Task: estimate the PBE+D3(BJ) result for Sr3Fe2O5I2 (I4/mmm).
Answer: net moment 0.7 μB/atom

Q: What does PBE+U give for Eu2Ag5Al5 (Pmmm)?
A: The net moment is 0.0 μB/atom.

Task: estimate the GGA-PBEsol result for NaFeSn2O6 (C2/c) (+1.6% biaxial strain in the (001) plane) (remark: not the ground state).
Answer: net moment 0.5 μB/atom

Task: estimate the PBE+D3(BJ) result for WReS3Te (P3m1) (on the lattice of VReS3Te).
Answer: net moment 0.0 μB/atom

Task: estimate the GGA-PBE result for AlSbFe2O6 (R3).
Answer: net moment 0.0 μB/atom

Q: What does WC give for bunsenite (NiO) (remark: not the ground state)?
A: The net moment is 0.8 μB/atom.

Q: What does WC give for PdCo3 (R-3m) (-2.25% biaxial strain in the (0001) plane, other dimensions held)?
A: The net moment is 1.3 μB/atom.

Q: What does PBE+D3(BJ) give for VPtSe4 (P2/m)?
A: The net moment is 0.2 μB/atom.

Task: estimate the r²SCAN result for AuCo4In3 (P-6m2) (at 5 GPa).
Answer: net moment 0.9 μB/atom

Task: estimate the GGA-PBEsol result for MnFeCo2Ni4 (Pmm2).
Answer: net moment 1.4 μB/atom

As measured, FeNi (alloy, Fm-3m) has a saturation moment per atom of 1.64 μB (magnetic induction).
Q: What does PW91 give for FeNi (Pm-3m)?
A: The net moment is 1.7 μB/atom.

Q: What does LDA (VWN) give for a free-standing 2D crystal of VS2 (on the lattice of WS2)?
A: The net moment is 0.2 μB/atom.

Task: estimate the r²SCAN result for SrCdVO4 (I4mm).
Answer: net moment 0.1 μB/atom

Q: What does r²SCAN give for Mg2Mn3AlTe8 (R-3m)?
A: The net moment is 0.9 μB/atom.

Q: What does WC give for Cs2MnSe2 (Ibam) (on the lattice of Cs2MnTe2)?
A: The net moment is 1.0 μB/atom.

Task: estimate the PBE+U result for Na2Li4Cr2O7 (C2).
Answer: net moment 0.3 μB/atom

Task: estimate the DFT-LDA result for Co3Ir (Pmm2).
Answer: net moment 1.0 μB/atom

Task: estimate the GGA-PBEsol result for B2 NiZn (on the lattice of NiMn).
Answer: net moment 0.0 μB/atom

Task: estimate the DFT-LDA result for MnPS3 (C2/m) (-4.5% uniaxial strain along [100]).
Answer: net moment 0.0 μB/atom

Q: What does GGA-PBEsol give for Ba2Fe2OS2F2 (I4/mmm) (-3.6% uniaxial strain along [001])?
A: The net moment is 0.8 μB/atom.

Task: estimate the GGA-PBEsol result for CdNi2O4 (Fd-3m).
Answer: net moment 0.3 μB/atom

Q: What does GGA-PBEsol give for CoPd3Ni2 (Amm2) (+3% biaxial strain in the (001) plane)?
A: The net moment is 0.7 μB/atom.

Q: What does GGA-PBE give for Ti3Ru5 (Im-3m) (on the lattice of Ti3Fe5)?
A: The net moment is 0.1 μB/atom.

Q: What does GGA-PBEsol give for Mn5S4Se (Cm) (on the lattice of Cd5S4Se)?
A: The net moment is 2.5 μB/atom.